According to GGA-PBE, the (100) surface of TiPtSi2 (space group Pmn21) (6.1 Å film) has a density of states N(E) averaged over approximately E_F ± 0.2 eV of 0.628 states/eV per atom.
According to GGA-PBEsol, neutral B on the C site (next to 1 C and 8 Nb) in Nb6BC3 (space group C2, no. 5) (30-atom supercell) has a density of states N(E) averaged over approximately E_F ± 0.4 eV of 0.390 states/eV per atom.
At the GGA-PBEsol level, Au2InGa2 (space group P63/mmc, no. 194) shows a density of states N(E) averaged over approximately E_F ± 0.4 eV of 0.337 states/eV per atom.
At the WC level, Fe2RuCo3Ni6 (space group Cm, no. 8) shows a net magnetic moment μ of 0.96 Bohr magnetons per atom.
At the GGA-PBE level, the (100) surface of BaCuCoAs2 (space group I-4m2) (4.1 Å film) shows a density of states N(E) averaged over approximately E_F ± 0.2 eV of 0.672 states/eV per atom, a spin polarization P close to the Fermi level of -13.47 % and a largest atomic spin magnetic moment of 0.114 Bohr magnetons.
At the GGA-PBEsol level, Ti4CoAlN2 (space group P-6m2, no. 187) shows a calculated band gap of 0.00 eV.
At the r2SCAN+D4 level, P substituting for O (site 3 of 3) in Mg3ZnO4 (space group P4/mmm) (under +1.6% of biaxial strain in the (001) plane, 1 in 16) shows a cell spin magnetic moment of 0.926 Bohr magnetons and a largest atomic spin magnetic moment of 0.200 Bohr magnetons.
According to GGA-PBE, the (10-10) surface of CdMnTe2 (space group P-3m1, no. 164) (11.0 Å thick film) (remark: not the ground state) has a calculated band gap of 0.00 eV. Measurements on bulk CdMnTe2 (alloy, F-43m) find a band gap of 2.2 eV (293 K, optical absorption edge).
According to GGA-PBEsol, the (100) surface of TiSiGe (space group Fdd2, no. 43) (4.9 Å thick film) has a mean nearest-neighbour (NN) spacing of 2.353 Å, a film thickness t from the outermost nuclear positions of 3.250 Å and a shortest interatomic distance of 2.284 Å.
At the LDA level, an As-on-S substitution in MgSnSTe (space group R3m, no. 160) (1 of 13 replaced) shows a unit-cell edge length a of 4.054 Å, a c lattice constant of 20.26 Å, a doped-site bond distance d_avg, averaged over the 3 nearest neighbours of 2.725 Å and a relative change in volume per atom of 0.015 %.
According to HSE, the (11-20) surface of CdZnSeTe (space group R3m, no. 160) (6.4 Å thick film) has an ionization potential of 5.94 eV.
At the GGA-PBEsol level, Ga3P2Sb (space group P3m1, no. 156) shows a unit-cell edge length a of 4.002 Å and a c lattice constant of 9.848 Å.
According to optB88-vdW, a neutral Al vacancy (next to 6 Al and 4 Pt) in Pt2CuAl6 (space group P-3m1, no. 164) (36-atom supercell, elemental reference states) (remark: doubtful: it includes the strain energy of another functional's geometry) has an E_form of 2.29 eV.
According to GGA-PBE, Fe2NiSi (space group F-43m, no. 216) has a density of states N(E) averaged over approximately E_F ± 0.2 eV of 0.861 states/eV per atom, an average band velocity magnitude at E_F of 3.057 10⁵ m/s, a spin polarization P close to the Fermi level of -48.67 % and a largest atomic spin magnetic moment of 2.625 Bohr magnetons.
According to r²SCAN, a neutral Li interstitial in CdAl2SnO6 (space group P-3m1) (30-atom cell, from the pure elements) (remark: doubtful: it includes the strain energy of another functional's geometry) has an E_form of -2.20 eV.
According to r²SCAN, the (100) surface of Co3Pd (space group Imm2) (6.4 Å film) (remark: doubtful: it includes the strain energy of another functional's geometry) has a γ_surf of 2.03 J m-2.